Computed values

CuAgSn6 (R-3) was studied in HSE06, where its DOS near EF (about ±0.2 eV) equals 0.404 states/eV per atom. Measurements on LiBr (Fm-3m) at ambient pressure find a density of 3.464 g/cm³ (298 K, given as specific gravity). wurtzite LiBr (P63mc) (at 4.5 GPa) was studied in PBEsol, where its lattice parameter a equals 3.943 Å, its c lattice constant equals 6.238 Å, its ρ equals 3.433 g/cm3, its average nearest-neighbour interatomic distance equals 2.388 Å, its minimum first-shell coordination distance d_min of Br equals 2.388 Å and its longest Br–neighbour distance in the first coordination sphere equals 2.398 Å. VRuFeIn (F-43m) was studied in r2SCAN (remark: doubtful: a missing or small moment may come from starting with too little spin, or none), where its bulk elastic modulus equals 219 GPa. Within PBEsol, Ni3Sn-type Ni3In (collinear AFM, moments changing sign from one (0001) plane to the next) is found to have a DOS near EF (about ±0.2 eV) of 1.411 states/eV per atom, a maximum local spin moment of 0.000 μ_B and a total energy relative to the FM-initialised calculation of 2.52 meV per Ni atom. TaGe2 (Pnma) was studied in PBEsol, where its bulk elastic modulus equals 156 GPa. Ti2FeIr2PdZn2 (P-4m2) was studied in PET-OMat-S (machine-learned potential), where its cell volume per atom equals 14.0 A^3/atom. Mg2Pb3SSe4 (R3m) was studied in PBEsol, where its cell volume per atom equals 31.8 A^3/atom. Zr2Ni2Cu (C2/c) was studied in PET-OMat-S (machine-learned potential), where its Hill shear modulus equals 29.01 GPa, its E_VRH equals 81.41 GPa, its ν_VRH equals 0.403, its isotropic aggregate VP equals 4.794 km s⁻¹, its aggregate shear-wave velocity VS equals 1.933 km s⁻¹ and its elastic-constant Debye temperature TD equals 261.2 K. Within SevenNet-l3i5 (machine-learned potential), Ta5Sb (P-62m) (remark: doubtful: the cell is unstable against strain in DFT) is found to have a bulk elastic modulus of 181 GPa. VMoSi3C5 (P3m1) was studied in SCAN+rVV10, where its E_form equals -0.02 eV per atom. Sn4TeS7 (R3m) was studied in HSE06, where its calculated direct gap Eg,dir equals 0.667 eV. Experiment gives Nb3Au (Pm-3n) a = 5.21 Å (A15). A15 Nb3Au was studied in r2SCAN, where its lattice parameter a equals 5.214 Å, its ρ equals 11.14 g/cm3, its average nearest-neighbour interatomic distance equals 2.684 Å, its minimum first-shell coordination distance d_min of Au equals 2.915 Å and its longest Au–neighbour distance in the first coordination sphere equals 2.915 Å. Experimentally, NaNbO2 (P63/mmc) has a volume of 11.01 Å³/atom (diffraction). Within LAK, NaNbO2 (P-6m2) is found to have a cell volume per atom of 11.5 A^3/atom. In the lab, unstrained SiO2 (P3121) shows a volume of 12.56 Å³/atom (diffraction). SiO2 (I41/amd) (-1% uniaxial strain along [100]) was studied in PBEsol, where its cell volume per atom equals 20.0 A^3/atom. Within r2SCAN, Sn4GeSi3 (P3m1) is found to have a lattice parameter a of 4.212 Å, a c lattice constant of 14.27 Å, a ρ of 4.784 g/cm3, an average nearest-neighbour interatomic distance of 2.568 Å, a minimum first-shell coordination distance d_min of Sn of 2.595 Å and a longest Sn–neighbour distance in the first coordination sphere of 2.729 Å. Within r2SCAN, Ta11Cr (Cmmm) (P = 12 GPa) is found to have a calculated bandgap of 0.00 eV. Within MACE-MPA-0 (machine-learned potential), Fe5Ga2Sn (I4/mmm) (remark: doubtful: it relaxed to a cell whose proportions differ from the given one's by over 8%) is found to have a bulk elastic modulus of 138 GPa. CdN4H8Cl2 (C2/m) was studied in PBEsol, where its directionally averaged hole effective mass (harmonic mean) equals 1.668 m₀ and its median ħω of optical transitions equals 9.524 eV. Pt10CdIn (Cmmm) (-0.8% equibiaxial strain in (001)) was studied in PET-MAD-S 1.6 (machine-learned potential), where its cell volume per atom equals 15.8 A^3/atom. Cu2GaScO4 (P-3m1) was studied in HSE06, where its calculated bandgap equals 2.52 eV. Within SevenNet-l3i5 (machine-learned potential), TlGa2 (I4/mmm) is found to have an E_form of 0.06 eV per atom. PdSe6Br2 (P-1) was studied in rev-vdW-DF2, where its Hill shear modulus equals 10.60 GPa, its E_VRH equals 27.17 GPa and its ν_VRH equals 0.281. Pt5Co2Sn (I4/mmm) was studied in LDA (remark: doubtful: it includes the strain energy of another functional's geometry), where its E_form equals -0.17 eV per atom. Within PBEsol, SrIn (Pm-3m) is found to have an E_form of -0.45 eV per atom. Within LDA, Na2SeS (P6_3mc) is found to have a CBM effective mass of 0.31 m₀. Measurements on ZnTe (P63mc) find a band gap of 2.3 eV (nanostructure, micro-photoluminescence of single nanowires at room temperature). Within HSE06, wurtzite ZnTe ([11-20] axis strained uniaxially by -2%) is found to have a calculated bandgap of 2.12 eV. In the lab, CoFe (Pm-3m) shows a volume of 11.66 Å³/atom (diffraction). Within PBEsol, CsCl-type CoFe is found to have a cell volume per atom of 11.0 A^3/atom. Within PBEsol, Pt7Ni4 (P-1) (-1% biaxial strain in the (010) plane) is found to have a lattice parameter a of 4.555 Å, a lattice parameter b of 4.706 Å, a c lattice constant of 6.999 Å, a ρ of 18.02 g/cm3, an average nearest-neighbour interatomic distance of 2.603 Å and a minimum first-shell coordination distance d_min of Pt of 2.590 Å. Within HSE06, BaRu2AsP (I4mm) is found to have a C33 of 100.8 GPa, a C44 of 34.08 GPa, a ν_VRH of 0.263, an isotropic aggregate VP of 4.695 km s⁻¹, an aggregate shear-wave velocity VS of 2.664 km s⁻¹ and an elastic-constant Debye temperature TD of 322.9 K. La4Cu4O4SSe3 (P4mm) ([110] axis strained uniaxially by +0.8%) was studied in r2SCAN, where its strain averaged over the two transverse directions equals -0.242 %. MnTl12 (Im-3) was studied in SevenNet-l3i5 (machine-learned potential), where its E_form equals 0.12 eV per atom. Within SevenNet-0 (machine-learned potential), Ca2SmIr (Cmcm) (remark: without LO-TO splitting) is found to have a highest optical phonon frequency at Γ of 175 cm⁻¹.